At the LDA level, tellurobismuthite (Bi$_{2}$Te$_{3}$) (+2.4% uniaxial strain along [0001], other dimensions held) (remark: doubtful: the gap is so narrow that the bands may be inverted) shows an electron effective mass m* of 0.08 m₀. Experimentally, unstrained Bi2Te3 (tetradymite, R-3m) has an electron mass of 0.58 m_e (density-of-states).

According to vdW-DF3-opt1, In2B2NAs3 [Amm2] has a mean atomic volume of 17.7 A^3/atom.

According to r²SCAN, MoNbAs$_{3}$ [C2/m, No. 12] (-0.8% biaxial strain in the (100) plane) has a D(E) averaged from about 0.2 eV below to about 0.2 eV above E$_{F}$ of 0.442 states/eV per atom, an E$_{strain}$ of 1.571 meV per atom and a mean in-plane stress σ$_{∥}$ (positive = tensile) of -1.745 GPa.

According to HSE06+D3, C$_{2}$H$_{6}$Hg [P2$_{1}$/c, No. 14] (+1.12% shear strain between [001] and [010]) has an electron effective mass m* of 0.96 m₀.

According to HSE, Cd$_{2}$SbPO$_{6}$ [Cmcm, No. 63] (on the lattice of Mg2SbPO6) has a calculated smallest direct gap of 4.441 eV.

According to PET-MAD-S 1.6 (machine-learned potential), A15 V$_{3}$Ge (-1.5% uniaxial strain along [110]) has a mean atomic volume of 13.3 A^3/atom. Experimentally, unstrained V3Ge (Pm-3n) has a volume of 13.55 Å³/atom (diffraction).

At the RPA@r²SCAN level, Ta [Fd$\bar{3}$m, No. 227] shows a total energy with respect to the Cccm structure of 7.620 meV per atom.

At the r²SCAN level, MnFe$_{8}$Pt$_{3}$Pd$_{4}$ [P4mm, No. 99] shows a polycrystalline transverse sound velocity of 2.603 km s⁻¹ and a Debye temperature Θ$_{D}$ from the average sound velocity of 362.2 K.